First-principles data

## ordered In0.8Al0.2As0.4Sb0.6 (space group Imm2)
r²SCAN+rVV10+SOC results
remark: doubtful: it includes the strain energy of another functional's geometry
formation energy: -0.26 eV atom⁻¹

## CrF6 (space group R-3), at p = 1 GPa
r²SCAN+rVV10 results
lowest Γ-point phonon frequency excluding acoustic modes (imaginary reported as negative): 118.1 1/cm

## Na2CdSTe (space group P3m1), strained +3.38% in shear between [1-100] and [0001]
HSE06 hybrid DFT results
calculated E_gap: 2.16 eV

## In2SbBi (space group I-42d)
DFT (PBEsol) results
single-crystal elastic constant C44: 22.97 GPa
isotropic Poisson ratio (VRH): 0.306
longitudinal wave velocity of the polycrystalline aggregate: 3.109 km/s
S-wave velocity of the polycrystalline material: 1.644 km/s
Debye temperature Θ_D from the average sound velocity: 165.3 K

## W3Nb (space group Ama2)
DFT (PBEsol) results
atomic volume: 16.4 Å³/atom

## SO3 (space group P21/c)
DD-RSH-CAM results
calculated E_gap: 10.91 eV

## La4S2TeSeH4 (space group C2/m), +0.8% biaxial strain in the (001) plane
r2SCAN meta-GGA results
distance from La to its farthest first-shell neighbor: 2.410 angstrom
strain perpendicular to the (001) plane: -0.400 %

## zinc-blende GaAs (space group F-43m), strained +1.5% in shear between [110] and [001]
r2SCAN meta-GGA results
average distance from each atom to its closest neighbor: 2.446 angstrom
smallest first-neighbour distance of arsenic: 2.446 angstrom
distance from As to its farthest first-shell neighbor: 2.463 angstrom

## Sc2NiGa (space group P4/mmm)
DFT-LDA results
formation energy: -0.61 eV atom⁻¹

## Nb2Pt (space group I4/mcm), at p = 3 GPa
PET-MAD-S 1.6 (machine-learned potential) results
atomic volume: 17.5 Å³/atom

## ordered Ca2Ta0.5Nb0.5As3 (space group C2)
PET-OMat-S (machine-learned potential) results
remark: without LO-TO splitting
maximum zone-center phonon frequency (no LO-TO splitting): 258 1/cm

## δ-AuSn, [0001] axis strained uniaxially by +0.5%
HSE12 results
lowest Γ-point phonon frequency excluding acoustic modes (imaginary reported as negative): 53.12 1/cm

## SrAs2Se4 (space group P1)
optB88-vdW results
directional harmonic mean hole mass ⟨1/m_h*⟩⁻¹: 0.853 m0

## Ni7Ge (space group Fm-3m), +1.2% biaxial strain in the (001) plane
r²SCAN+rVV10 results
magnetic moment: 0.47 μB/atom

## Ca2PdO4 (space group Cmmm)
r²SCAN+D3(BJ) results
remark: without LO-TO splitting
maximum zone-center phonon frequency (no LO-TO splitting): 537 1/cm

## Ga3AlN2SbP (space group Cm)
HISS results
remark: doubtful: the cell isn't fully relaxed
calculated E_gap: 0.00 eV

## CsOsF6 (space group R-3m), using the FrOsF6 cell parameters
RS-DDH results
magnetic moment: 0.38 μB/atom

## Mg3Cd4S5Se2 (space group R3m)
PBEsol+D3 results
formation energy: -1.01 eV atom⁻¹

## Rb2ThBr2I4 (space group C2/m), using the Cs2ThBr2I4 cell parameters
DFT (PBEsol) results
remark: without LO-TO splitting
maximum zone-center phonon frequency (no LO-TO splitting): 188 1/cm

## CoPt2Fe2 (space group I4mm)
r2SCAN meta-GGA results
formation energy: -0.26 eV atom⁻¹

## ZrNi5 (space group Cmmm), [010] axis strained uniaxially by -0.8%
HSE06 hybrid DFT results
atomic volume: 12.0 Å³/atom

## In4GeS3 (space group I4/mmm), [100] axis strained uniaxially by +1%
PET-OMat-S (machine-learned potential) results
atomic volume: 22.9 Å³/atom

## KInC2O6 (space group R-3), -0.8% biaxial strain in the (0001) plane
DFT (PBEsol) results
remark: without LO-TO splitting
maximum zone-center phonon frequency (no LO-TO splitting): 1401 1/cm

## ZrTaNb2 (space group Fm-3m)
r2SCAN meta-GGA results
formation energy: 0.09 eV atom⁻¹

## CsZn4BiAs2 (space group P4/mmm), at p = 2 GPa
HSE06 hybrid DFT results
remark: doubtful
calculated E_gap: 0.24 eV

## PtS (space group P42/mmc)
WC results
atomic volume: 18.5 Å³/atom
experimental value: volume 18.36 Å³/atom (diffraction)

## CaIr2SiSn (space group I4mm)
LAK results
calculated E_gap: 0.00 eV

## CsAu2F3 (space group Immm)
PET-MAD-S 1.6 (machine-learned potential) results
lowest Γ-point phonon frequency excluding acoustic modes (imaginary reported as negative): -58.45 1/cm

## PtSi4C4Sn (space group P3m1)
r2SCAN meta-GGA results
remark: without LO-TO splitting
maximum zone-center phonon frequency (no LO-TO splitting): 916 1/cm

## K2TiO3 (space group Imm2)
r2SCAN meta-GGA results
atomic volume: 15.6 Å³/atom

## TiW2Ru (space group Immm)
PET-MAD-S 1.6 (machine-learned potential) results
lowest Γ-point phonon frequency excluding acoustic modes (imaginary reported as negative): 137.8 1/cm

## YZrF6 (space group Fm-3m), using the ScZrF6 cell parameters
DFT (PBEsol) results
density of states N(E) averaged over approximately E_F ± 0.2 eV: 0.650 states/eV per atom